Computed values

## YAgSe2 [C2/m], on the lattice of YAgS2
DD-RSH-CAM results
calculated band gap Eg: 2.33 eV

## Ba2SrSn2O7 [I4/mmm], at 10 gigapascals
GGA-PBEsol results
calculated band gap Eg: 2.75 eV

## CdSrCrSnO6 [F-43m]
r²SCAN results
calculated band gap Eg: 0.00 eV

## InTa3Bi5 [P6/mmm], ε_biax = -2% in the (10-10) plane
HSE results
calculated band gap Eg: 0.00 eV

## CaNaAuGeS4 [C2]
r²SCAN results
calculated band gap Eg: 2.12 eV

## AgCuInGaSe4 [I-4]
HSE results
calculated band gap Eg: 1.07 eV

## TiCo6Ge6 [P6/mmm], -0.75% uniaxial strain along [0001]
HSE results
calculated band gap Eg: 0.00 eV

## FeIr4 [C2/m]
optB88-vdW results
calculated band gap Eg: 0.00 eV

## Cr2ZrS4 [C2/m], moments aligned ferromagnetically
HSE results
calculated band gap Eg: 0.00 eV

## BaGaBO4 [Pnma]
B3LYP results
calculated band gap Eg: 5.82 eV

## Hg3Zn5S6Te2 [P3m1], uniaxially strained by +1% along [0001]
revPBE0 results
calculated band gap Eg: 1.23 eV

## NbMoAl6 [P4/mmm], uniaxially strained by -4.5% along [001]
optB88-vdW results
calculated band gap Eg: 0.00 eV

## PbCdF4 [P4/mmm], at 10 gigapascals
HSE results
calculated band gap Eg: 4.54 eV

## WS2 [P-6m2]
LC-ωPBE results
calculated band gap Eg: 5.86 eV
experiment: WS2 (P-6m2): optical gap 1.97 eV (film, 1 layer, optical absorption edge)

## Cs2Na2Mg4Sb3As [I4mm]
HSE results
calculated band gap Eg: 1.25 eV

## Ta2PdS6 [C2/m], ε_biax = +1% in the (100) plane
HSE06+D3(BJ) results
calculated band gap Eg: 0.31 eV
experiment: Ta2PdS6 (C2/m): band gap 0.82 eV (nanostructure, 3 layers)